Crystal & Symmetry & System & experimental value & Method & Remark & Result \\
\hline
W3Ti2Si2C7 & R3m & - & - & PET-OMat-S (machine-learned potential) & without LO-TO splitting & highest optical phonon frequency at Γ 751 1/cm \\
PbS & I4/mmm & - & - & DFT (PBEsol) & - & median of the optical transition energies 2.741 eV \\
C6H6N2OTe2 & P21, no. 4 & - & - & rVV10 & - & ΔEf -0.01 eV atom⁻¹ \\
Sc3Au2Zn2Sn2 & Cm, no. 8 & - & - & DFT (PBEsol) & - & average volume per atom 19.1 A^3/atom \\
VCu2Ge & I4/mmm, no. 139 & - & - & DFT (r2SCAN) & - & calculated Eg 0.00 eV \\
NaGaO2 & R-3m, no. 166 & - & NaGaO2 (Pna21): volume = 13.12 Å³/atom (diffraction) & hybrid DFT (HSE06) & - & average volume per atom 12.3 A^3/atom \\
TaW3S5Te3 & P3m1, no. 156 & -2.25% biaxial strain parallel to (0001), zero out-of-plane strain & - & rMS-RPBEl & - & calculated Eg 0.00 eV \\
HfTiPt3Ni3 & Fmmm, no. 69 & at 6 gigapascals & - & DFT (r2SCAN) & - & first-shell Ni bond distance (max.) 2.740 Å; ΔV/V0 -2.437 % \\
SrAs2Se3S & P1, no. 1 & P1 ordering, 36% unlike pairs & - & hybrid DFT (HSE06) & - & average volume per atom 29.6 A^3/atom \\
Ti3Au3Zn3Al2Ga & P-1, no. 2 & P-1 ordering, 56% unlike pairs & - & DFT (PBEsol) & - & DOS near EF (about ±0.4 eV) 0.591 states/eV per atom; E_rel (reference: P-1 ordering, 67% unlike pairs) -1.148 meV per atom \\
CaLiP & P63/mmc, no. 194 & - & - & DFT (PBEsol) & - & ΔEf -1.03 eV atom⁻¹ \\
BaSrF2 & R-3m, no. 166 & - & - & PET-MAD-S 1.6 (machine-learned potential) & - & modulus of rigidity (Hill average) 19.70 GPa; Young's modulus E in the Hill approximation 49.87 GPa; elastic stiffness constant C11 62.25 GPa; elastic stiffness constant C12 20.20 GPa; elastic stiffness constant C13 20.40 GPa; elastic stiffness constant C33 73.25 GPa \\
Cu5Ir & Amm2, no. 38 & - & - & PET-OMat-S (machine-learned potential) & - & average volume per atom 12.4 A^3/atom \\
Cs3RhF6 & C2/m & - & - & hybrid DFT (HSE06) & - & average volume per atom 21.7 A^3/atom \\
PuGe & Pnma, no. 62 & - & - & hybrid DFT (HSE06) & - & magnetic moment 2.91 Bohr magnetons per atom \\
Mg6Rh2Pt & P-3m1 & +2% biaxial strain in the (0001) plane & - & DFT (r2SCAN) & - & average volume per atom 17.1 A^3/atom \\